Q: What does PBEsol give for InAlS2 (C2/c)?
A: The formation energy is -0.80 eV per atom.

Q: What does revTPSS give for Ag2LiCl3 (No. 63)?
A: The volume is 19.9 Å³ per atom.

Task: estimate the TASK result for HgPbCs2Cl6 (No. 225) (-1.2% uniaxial strain parallel to [111]).
Answer: hole mass (harmonic mean over directions) 0.501 m_e

Q: What does TASK give for L-Ta3LiO8?
A: The electron effective mass is 1.78 electron masses.

Experimentally, As2S3 (amorphous) has a refractive index of 2.4 (fiber glass).
Q: What does rev-vdW-DF2 give for anorpiment (arsenious sulfide) (No. 2)?
A: The onset of strong absorption (10 per μm) is 2.286 eV, the reflectance at 589 nm is 33.07 %, the refractive index at 589 nm is 3.694, the extinction coefficient at 589 nm is 0.208, the refractive index at 193 nm is 1.523 and the extinction coefficient at 193 nm is 1.877.

Q: What does HISS+SOC give for NiRbCsC2 (No. 187)?
A: The volume is 25.6 Å³ per atom.

Q: What does PBEsol give for WZrSTe3 (P3m1) (remark: doubtful)?
A: The density of states within about 0.2 eV of the Fermi level is 0.370 states/eV per atom.

Task: estimate the r²SCAN result for CuPS3 (No. 12) (C2/m ordered phase, 43% dissimilar pairs) (remark: doubtful: it includes the strain energy of another functional's geometry).
Answer: formation energy -0.04 eV per atom

Q: What does HSE06 give for Hf3Nb3Ir2 (Pmm2)?
A: The calculated band gap is 0.00 eV.

Q: What does PBEsol+DMFT give for Ni8Pt3Fe (No. 10) ((100) biaxial strain, ε = +3%)?
A: The largest lasting moment of a d shell in the paramagnet is 2.706 μB and the largest instantaneous moment of a d shell is 2.897 μB.

Q: What does HSE06 give for Mg4Eu3Sr (No. 123)?
A: The magnetic moment is 2.82 μB per atom.

Task: estimate the r²SCAN result for CdPb4S3Se2 (No. 160) (+1.5% (11-20) biaxial strain, out-of-plane dimension fixed).
Answer: energy relative to the unstrained cell 4.253 meV/atom and mean in-plane stress, positive in tension 1.753 GPa

Q: What does HSE06 give for AlAg2Ti (No. 123) (at the lattice parameters of TiCu2Al)?
A: The lowest optical phonon at the zone centre (negative if imaginary) is 130.1 cm⁻¹.

Task: estimate the rev-vdW-DF2 result for InWV (No. 156).
Answer: calculated band gap 0.00 eV

Q: What does r²SCAN+D3(BJ)+SOC give for C6H4BCl3N2Se (C2/m)?
A: The electron effective mass is 2.81 electron masses.

Task: estimate the r²SCAN result for Au2TlRbI4 (No. 23).
Answer: volume 40.8 Å³ per atom

Q: What does PET-OMat-S (machine-learned potential) give for Ti2Si2CrC5 (No. 156)?
A: The volume is 11.7 Å³ per atom.

Q: What does MACE-MPA-0 (machine-learned potential) give for Zr5Fe4Si3 (No. 5)?
A: The lowest optical phonon at the zone centre (negative if imaginary) is -85.19 cm⁻¹.

Task: estimate the r²SCAN result for CuPtCo4 (No. 174).
Answer: volume 11.8 Å³ per atom

Task: estimate the PBEsol result for GaB4As3PSb (No. 1) ((100) biaxial strain, ε = -2%).
Answer: electron effective mass 0.31 electron masses

Q: What does rev-vdW-DF2 give for AgAu5Pd6 (No. 10) (remark: doubtful: it includes the strain energy of another functional's geometry)?
A: The formation energy is -0.06 eV per atom.

Q: What does SG4 give for TiSi (titanium monosilicide) (No. 65) (+0.5% uniaxial strain parallel to [001])?
A: The volume is 14.1 Å³ per atom.

Task: estimate the MS1 result for Pd3CuSr2P4 (No. 115) ((001) biaxial strain, ε = -3%) (remark: doubtful).
Answer: density of states within about 0.2 eV of the Fermi level 0.307 states/eV per atom

Task: estimate the PET-MAD-S 1.6+D3(BJ) (machine-learned potential) result for MgSe (magnesium selenide) (No. 166).
Answer: volume 28.5 Å³ per atom

Q: What does BLYP give for Ga2Co2Ge (No. 164)?
A: The density of states within about 0.2 eV of the Fermi level is 0.646 states/eV per atom.

Q: What does PBEsol give for AlCu3Nb (No. 63)?
A: The density of states within about 0.2 eV of the Fermi level is 0.461 states/eV per atom.

Q: What does rev-vdW-DF2 give for AlGaSe3 (No. 36) ((010) biaxial strain, ε = -1.2%)?
A: The hole mass (harmonic mean over directions) is 1.394 m_e, the energy relative to the unstrained cell is 3.081 meV/atom and the mean in-plane stress, positive in tension is -1.734 GPa.

Q: What does MACE-MPA-0 (machine-learned potential) give for AuRh8 (No. 139) ((001) biaxial strain, ε = -2%)?
A: The energy relative to the unstrained cell is 13.19 meV/atom and the mean in-plane stress, positive in tension is -7.615 GPa.

Q: What does r²SCAN give for GaNiPdSc (No. 216)?
A: The bulk modulus is 144 GPa.

Task: estimate the WC result for CuTa2O6 (copper(II) tantalate) (No. 113).
Answer: largest spin moment on one atom 0.607 μB

Q: What does r²SCAN give for BeLi2SiTe4 (No. 42)?
A: The volume is 27.2 Å³ per atom.

In experiments on PbSnO3 (Fd-3m), the band gap is 2.8 eV (powder, UV-vis diffuse reflectance).
Task: estimate the HSE06 result for cubic perovskite lead metastannate (No. 221).
Answer: calculated band gap 2.54 eV